{"formula": "ThSi2-type YSi2", "sg": "I41/amd", "xc": "PET-OMat-S (machine-learned potential)", "volume [Å³ per atom]": 19.3, "expt.": "YSi2 (P6/mmm): volume 17.71 Å³/atom (diffraction)"}